Computed values

Nb4VC5 (R-3m) / PET-OMAD-S (machine-learned potential) / VRH shear modulus G: 150.2 GPa / aggregate Young's modulus Y (VRH): 381.0 GPa / C11: 464.1 GPa / C12: 163.9 GPa / C13: 197.5 GPa / C33: 424.5 GPa
GaAlP2 (P-4m2), -1% biaxial strain in the (001) plane / PET-OMAD-S (machine-learned potential) / E_strain: 1.518 meV/atom / mean biaxial stress (tension positive): -1.211 GPa
Pb2HfZrO6 (P4mm, no. 99), -0.8% (110) biaxial strain / r2SCAN / atomic volume: 14.2 Å³/atom
PdFe2 (P63/mmc) / PBEsol / formation energy per atom: 0.19 eV/atom
LaLuAl2O6 (P4/mmm), at 4.5 GPa / PBE (remark: doubtful) / hole effective mass (harmonic mean over directions): 0.892 m_e
Hf3GeO8 (P-4m2, no. 115) / PBEsol / atomic volume: 10.6 Å³/atom
InAl2P3 (I-4m2, no. 119) / PBEsol / formation energy per atom: -0.44 eV/atom
La4S5O (Cm, no. 8), -2.4% (001) biaxial strain / PBE / longest S bond length in the first coordination shell: 3.424 angstrom / lattice strain Δd/d0 of the (001) planes: 2.691 %
ε-iron monosilicide, +0.8% (001) biaxial strain / r2SCAN / E_strain: 2.002 meV/atom / mean biaxial stress (tension positive): 3.837 GPa
Cu4Ag2GaSn (Amm2, no. 38), -1% (010) biaxial strain / r2SCAN / cell length a: 4.241 angstrom / lattice parameter b: 6.333 angstrom / c: 8.789 angstrom / mass density: 9.264 g/cm^3 / mean NN distance: 2.595 angstrom / shortest Ag–neighbor distance in the first coordination shell: 2.593 angstrom
CeOTe (F-43m) / HSE06 / calculated smallest valence-to-conduction band gap at the same k-point: 1.614 eV
gold (Au) (Fm-3m, no. 225) / r2SCAN / C44: 26.59 GPa / isotropic Poisson ratio (VRH): 0.442 / longitudinal wave speed cL in a polycrystal: 3.115 km s⁻¹ / transverse sound velocity vt of the polycrystalline aggregate: 1.004 km s⁻¹ / ΘD (elastic): 130.9 K [observed: C44 41.5 GPa (single crystal), Poisson's ratio 0.42, longitudinal speed of sound 3240 m/s, or 3.24 km/s (293 K, hard drawn), transverse speed of sound 1200 m/s (293 K, hard-drawn), Debye temperature 165 K (fcc, 0 K, calorimetric)]
In2Ga2P2SbAs (Pm, no. 6), Pm configuration, 46% heteroatomic pairs / PET-MAD-S 1.6 (machine-learned potential) / atomic volume: 25.6 Å³/atom
TiSi3O8 (P-6m2), P-6m2 order with 30% unlike pairs / PBE (remark: doubtful: it includes the strain energy of another functional's geometry) / energy per atom referenced to the P3m1-ordered phase with 50% unlike pairs: 1.778 meV/atom
Ca2Y2CAs2 (P-6m2) / PET-MAD-S 1.6 (machine-learned potential) / formation energy per atom: -0.82 eV/atom
NaLiBi2O6 (R3, no. 146) / WC (remark: doubtful) / hole effective mass (harmonic mean over directions): 4.814 m_e